Within optB86b-vdW, WNbB4 (P-6m2) is found to have a density of states within about 0.4 eV of the Fermi level of 0.241 states/eV per atom.

RuVCa2O6 (P21/c) was studied in DFT (r2SCAN), where its largest spin moment on one atom equals 1.290 μB.

Within DFT (PBE), thiospinel CoNi2S4 (Fd-3m) (+2% biaxial strain in the (100) plane) is found to have a density of states within about 0.4 eV of the Fermi level of 0.586 states/eV per atom, an energy relative to the unstrained cell of 6.690 meV/atom and a mean in-plane stress, positive in tension of 3.674 GPa.

Within DFT (PBE), GaIn5AsP2Sb3 (Pm) (under +1.8% shear between [010] and [001]) is found to have a calculated band gap of 0.00 eV.

PbSi3C4 (Pmm2) was studied in DFT (PBEsol) (remark: without LO-TO splitting), where its highest zone-center phonon equals 837 cm⁻¹.

TiAs (Fm-3m) (on the lattice of ZrAs) was studied in PET-MAD-S 1.6 (machine-learned potential) (remark: without LO-TO splitting), where its highest zone-center phonon equals 188 cm⁻¹.

KTiPCl (R3m) was studied in DFT-LDA (remark: without LO-TO splitting), where its highest zone-center phonon equals 321 cm⁻¹.

Experimentally, NiO (Fm-3m) has a volume of 9.08 Å³/atom (diffraction). Within rigid-ion Morse (force field), NiO (R-3m) is found to have a volume of 9.2 Å³ per atom.

GaIn3O6 (R3) ((0001) biaxial strain, ε = -1%) was studied in DFT (PBE), where its energy relative to the unstrained cell equals 2.704 meV/atom and its mean in-plane stress, positive in tension equals -3.300 GPa.

Within DFT-LDA, a nanosheet of Sb2Se2Te (remark: doubtful) is found to have an electron affinity of 4.96 eV.

TiSi3O8 (P2/m) was studied in DFT (PBE), where its electron effective mass equals 1.10 electron masses.

Ta2O5 (Pmmn) ((001) biaxial strain, ε = +1.5%) was studied in DFT (PBEsol), where its lowest optical phonon at the zone centre (negative if imaginary) equals -59.97 cm⁻¹.

Within SCAN, AlZnScO4 (R3m) is found to have an electron effective mass of 0.42 electron masses.

Within PET-MAD-S 1.6 (machine-learned potential), Zn5Hg2MgTe8 (P3m1) is found to have a bulk modulus of 43 GPa.

Experiment gives PbI2 (P-3m1) a band gap of 2.53 eV (low temperature, exciton energy plus binding energy, exciton spectroscopy). Within DFT (PBE), 6R-PbI2 is found to have a calculated smallest direct gap of 2.212 eV.

Within PBE0@PBE, Zn4S3Se (P3m1) is found to have a calculated band gap of 3.21 eV.